TiMnRhSn [F-43m], on the lattice of TiMnCoSn; GGA-PBEsol; magnetization M: 0.00 μB/atom
NbSiSb [#129]; GGA-PBEsol; formation energy per atom: -0.52 eV per atom
SnCd4Se5 [I-4], +3% biaxial strain in the (001) plane; SG4; calculated energy band gap: 1.30 eV
AlGaZnO4 [#160]; DSH; calculated energy band gap: 5.38 eV
Hf2ZrCu [#123]; SevenNet-0 (machine-learned potential); atomic volume: 19.9 Å3/atom
Sr2SF2 [#164]; GGA-PBEsol; polycrystalline shear modulus in the Voigt-Reuss-Hill approximation: 33.76 GPa; polycrystalline Young's modulus (Hill): 85.74 GPa; C11: 99.55 GPa; C12: 37.81 GPa; C13: 43.88 GPa
Ga2B4As3N3 [#156]; r²SCAN; density: 5.374 g/cc; mean nearest-neighbour distance: 1.892 Å; cell length a: 2.758 Å; unit cell dimension c: 21.09 Å; average N-site bond length (first coordination sphere): 1.648 Å
MnIrCo4 [#216]; r2SCAN+rVV10; magnetization M: 2.00 μB/atom
PCl3 [P63]; PET-MAD-S 1.6+D3(BJ) (machine-learned potential) (remark: without LO-TO splitting); highest-frequency Γ mode without LO–TO splitting: 509 1/cm
InTa3B8 [#191]; HISS+SOC; DOS near E_F (about ±0.4 eV): 0.225 states/eV per atom
NaLiBe2P2 [#164]; r²SCAN; atomic volume: 15.5 Å3/atom
KLaSe2 [#194]; GGA-PBEsol; calculated energy band gap: 2.15 eV
CO2 [R-3m], at 1.5 GPa; GW (G₀W₀@r2SCAN); calculated lowest direct band-gap energy E_dir: 11.84 eV
In3GaP3As [#38], +1% biaxial strain in the (001) plane; DD-r2SCANH; calculated lowest direct band-gap energy E_dir: 1.235 eV
ordered ZnS0.6Te0.4 [#5]; r²SCAN; Zn–neighbour distance averaged over the 4 closest atoms: 2.464 Å
ordered AlP0.4As0.6 [#5]; r²SCAN (remark: doubtful); electron effective mass m*: 0.32 m₀
NiS6F2 [C2/m]; r2SCAN+rVV10; electron effective mass m*: 1.22 m₀
NaBeAs [#187]; HISS; calculated lowest direct band-gap energy E_dir: 2.350 eV
AlB2-type VB2 [P6/mmm]; GGA-PBEsol; atomic volume: 7.7 Å3/atom; vs expt.: volume 7.93 Å³/atom (295 K, diffraction)
Na4IrO4 [#12]; r²SCAN; largest local magnetic moment (spin contribution): 1.371 Bohr magnetons
Ca2Pd3As [#166]; HSE06; bulk modulus: 89 GPa
Zr3Pt2RhZn3 [#189]; PET-OMAD-S (machine-learned potential); atomic volume: 16.7 Å3/atom
BePbZn2S4 [I-42m]; GGA-PBEsol; static relative permittivity: 12.5
MgCdZn2O4 [#65], +2.25% shear strain between [010] and [001]; N12 (remark: without LO-TO splitting); highest-frequency Γ mode without LO–TO splitting: 549 1/cm